According to vdW-DF-cx, a sheet of Mo2SSe3 (space group P2/m) (3 layers) (remark: doubtful) has an ionization energy of 4.9 eV.
According to PBE+D3(BJ), a 2D form of HfSe2SnTe2 (space group No. 6) (1L) has a ⟨d_NN⟩ of 2.745 Å, a thickness d from the bottommost to the topmost atom of 3.437 Å, an a-axis lattice constant of 3.828 Å and a unit-cell edge length b of 6.933 Å.
At the HSE06+D3(BJ) level, a 2D form of ordered In0.5Ga0.5Se (space group No. 156) (3L) shows a calculated energy gap of 1.5 eV.
According to r²SCAN+SOC, a sheet of ZrTiTe4 has a work function of 4.9 eV.
At the DFT (LDA) level, the (11-20) α-germanium(II) telluride surface (8.4 Å slab) shows an EA of 4.2 eV. Experimentally, GeTe (R3m) has an electron affinity of 4.2 eV (2e+20 carriers per cm³, from Al-Al2O3-GeTe junction, tunnelling).
According to DFT (PBE), the (001) Th2S3-type dititanium trioxide surface (space group No. 62) (8.2 Å slab) has a work function of 3.7 eV. As measured, Ti2O3 (R-3c) has a work function of 3.9 eV (single crystal, (10-12) face, UHV cleaved).
At the DFT (r2SCAN) level, a (010) slab of SrCaZn4P4 (strontium calcium zinc phosphide) (space group No. 12) (6.0 Å slab) shows an EA of 3.1 eV.
According to Stillinger-Weber (force field), Zn4TeSSe2 (space group Cm) has a VRH shear modulus G of 33.79 GPa, a Young's modulus E in the Hill approximation of 88.71 GPa, a highest Γ-point phonon frequency of the simulation cell of 420.4 cm-1 and a Zn2SSe–Zn2TeSe mixing energy (Cm endmembers as reference) of 20.49 meV per atom.
At the vdW-DF-cx level, Sn substituting for Sb in In4P2AsSb (space group P-42m) (1 in 4) (remark: doubtful: it includes the strain energy of another functional's geometry) shows a substitutional energy of 0.9 eV.
At the DFT (LDA) level, a (010) slab of Pb2TiSnO6 (lead titanium tin oxide) (space group No. 38) (16.0 Å slab) (remark: doubtful: it includes the strain energy of another functional's geometry) shows a surface energy per unit area of 0.8 J/m^2.
At the r²SCAN+rVV10 level, a 2D form of GaSeTeTl (space group No. 186) (2L) shows a work function of 5.0 eV.
At the PET-OMAD-S (machine-learned potential) level, a (11-20) slab of HfTaN2 (hafnium tantalum nitride) (space group No. 187) (9.0 Å slab) shows a surface energy per unit area of 2.5 J/m^2.
According to DFT (PBE), a neutral Mo-on-Ge antisite (next to 3 Ge, 3 Mo, 2 Si and 2 W) in W2MoGe2Si4 (space group Cm) (27-atom cell) has an average DOS within approximately ±0.4 eV of the Fermi level of 0.303 states/eV per atom.
According to PET-OMat-S (machine-learned potential), a (010) slab of IrNiGe2 (iridium nickel germanide) (space group No. 11) (5.4 Å slab) has a surface energy per unit area of 1.4 J/m^2.
According to DFT (PBEsol), a (110) slab of indium monophosphide (InP) (8.4 Å slab) has an ionization energy of 5.2 eV. Experiment gives it an ionisation energy of 5.85 eV ((110) face, photoemission).
At the DFT (PBEsol) level, the (11-20) ordered AlP0.5Sb0.5 surface (space group No. 160) (4.1 Å slab) shows an ionization energy of 5.6 eV.
According to r²SCAN+D3(BJ), a 2D form of diantimony triselenide (Sb2Se3) (space group No. 62) (2L) has an EA of 4.2 eV. Experiment gives Sb2Se3 (Pnma) an electron affinity of 4.15 eV.
According to SevenNet-l3i5 (machine-learned potential), ordered Ta0.5Nb0.5C (space group No. 187) has a VRH shear modulus G of 139.6 GPa, a Young's modulus E in the Hill approximation of 361.9 GPa, an elastic stiffness c11 of 454.4 GPa, an elastic stiffness c12 of 193.6 GPa, an elastic stiffness c13 of 165.6 GPa and an elastic stiffness c33 of 756.6 GPa.
According to DFT (PBE), the (111) L12 scandium trialuminide surface (11.8 Å slab) has a work function of 4.5 eV.
At the DFT (PBEsol) level, a substitutional lead impurity at the tin site (Pb_Sn) (site 3 of 6) in Au-Cu-Sn compound AuCuSn2 (space group No. 156) (dopant: Pb, 5.56%) shows an average DOS within approximately ±0.4 eV of the Fermi level of 0.323 states/eV per atom.
At the DFT (PBEsol) level, the Ag-Cu-Al compound AgCuAl (space group No. 44) (remark: without LO-TO splitting) shows a highest Γ-point phonon frequency of 259 cm-1.
According to DFT (LDA), a (110) slab of elemental selenium (Se) (space group No. 55) (18.1 Å slab) has a work function of 5.2 eV. In experiments on Se (grey, P3121), the work function is 5.9 eV.
According to DFT (r2SCAN), the (10-10) hexagonal close-packed strontium surface (7.2 Å slab) (remark: doubtful) has an average DOS within approximately ±0.2 eV of the Fermi level of 1.323 states/eV per atom.
At the DFT (LDA) level, a (010) slab of PdNiSi2 (palladium nickel silicide) (space group No. 31) (16.1 Å slab) shows a work function of 5.0 eV.